First-principles data

[HISS+SOC] Cd4MgS3Te2 (R3m, #160): computed energy gap = 0.85 eV
[DD-r2SCANH] Be2Mg2Se3S (Cm, #8): computed energy gap = 4.35 eV
[DSH] CsLiZnS2 (I-4m2, #119): computed energy gap = 4.77 eV
[PBEsol] InAl3As4 (Pmm2): computed energy gap = 1.18 eV
[HISS] CuIn3Sb2Te2 (P-4m2): computed energy gap = 0.91 eV
[r²SCAN] Ga4AlAs3Sb2 (R3m, #160), (10-10) in-plane biaxial strain of +1.2%: computed energy gap = 0.00 eV
[vdW-DF2] Ti4N4At3Br (Fmm2, #42), same cell size and shape as Hf4N4At3Br: computed energy gap = 0.00 eV
[AM05] HfRuFe4 (F-43m, #216): computed energy gap = 0.00 eV
[vdW-DF2] CdSn3O4 (Amm2, #38), under biaxial strain of +2% in the (001) plane, other dimensions fixed: computed energy gap = 0.69 eV
[HSEsol] Ba2ZrNbO6 (Fm-3m, #225), under an applied pressure of 4 GPa: computed energy gap = 0.00 eV
[HISS+SOC] Zr2AuCu (P4/mmm, #123) (remark: doubtful: it relaxed to a cell whose proportions differ from the given one's by over 8%): computed energy gap = 0.00 eV
[mBJ] stannite Cu2HgSiTe4 (I-42m): computed energy gap = 0.46 eV
[MS-B86bl] NbMn4Pb (F-43m): computed energy gap = 0.00 eV
[HSE06+D3] Hg2Te2Se3S (Cm, #8): computed energy gap = 1.07 eV
[LDA] TiMo2Se6 (P3m1, #156), under biaxial strain of -1.5% in the (0001) plane, other dimensions fixed: computed energy gap = 0.00 eV
[HSE06] zinc-blende SiGe, under an applied pressure of 1.5 GPa: computed energy gap = 1.11 eV; vs measured: Si0.5Ge0.5 (alloy, amorphous): optical gap = 1.45 eV (film, hydrogenated a-Si,Ge:H, about 50 at.% Ge, glow discharge, Tauc plot)
[HSE06] Mn3Ir (Pm-3m, #221): computed energy gap = 0.00 eV; vs measured: band gap = 0 eV (L12 (AuCu3 type), metallic, no gap)
[HSEsol] TeO2 (Fdd2, #43), [010] axis strained uniaxially by +1%: computed energy gap = 4.37 eV; vs measured: unstrained TeO2 (α, P41212): optical gap = 3.75 eV
[HSE06] AuGa2 (C2/c), on the lattice of AuSn2: computed energy gap = 0.00 eV; vs measured: unstrained AuGa2 (CaF2 type, Fm-3m): band gap = 0 eV (a metal, no gap)
[r2SCAN+D3(BJ)] HgZn3Se2Te2 (R3m, #160), [1-100] axis strained uniaxially by +2%: computed energy gap = 0.00 eV
[HSE06] RbAgS (P-6m2, #187): computed energy gap = 1.27 eV
[LDA] Al4N3P (Pm, #6): computed energy gap = 0.56 eV
[HSE06] Cu2CdSiS4 (Pmn21), +1.5% uniaxial strain along [010], other dimensions held: computed energy gap = 2.31 eV; vs measured: unstrained Cu2CdSiS4 (Pmn21): band gap = 2.52 eV (powder, UV/Vis/NIR diffuse reflectance)
[HSE06] Ta2RhRu (P4/mmm, #123): computed energy gap = 0.00 eV
[MS-PBEl] In4AsSb3 (R3m, #160), same cell size and shape as In4PSb3: computed energy gap = 0.00 eV
[r2SCAN0] InSbS4 (P2/m, #10): computed energy gap = 2.09 eV
[evGW0@r2SCAN] ZnMoF6 (R-3, #148): computed energy gap = 4.08 eV
[HSE06] Mg2Zn3Te5 (I-4m2), +0.75% uniaxial strain along [110]: computed energy gap = 2.45 eV
[LDA] CaO2 (C2/c, #15), [010] axis strained uniaxially by +3%: computed energy gap = 3.07 eV
[HSE06] Ba2Ir2CoRhB4 (C222): computed energy gap = 0.00 eV
[HISS+SOC] WPt (Pmma, #51): computed energy gap = 0.00 eV
[LDA] ZrMoSi (Pnma, #62): computed energy gap = 0.00 eV